Benchmark for C5H11NO2S (C2/c)

Volume. Calculations give 8.64 Å³/atom with r2SCAN+rVV10. Experiment gives 9.06 Å³/atom (105 K, diffraction).